Benchmark for C20H13Br2P (P-1)

Volume: calculated: HSE06+D3 11.9 Å³/atom; r²SCAN+rVV10 11.42 Å³/atom; rVV10 11.43 Å³/atom; PET-OMat-S+D3(BJ) (machine-learned potential) 11.5 Å³/atom | experiment: 11.92 Å³/atom (170 K, diffraction)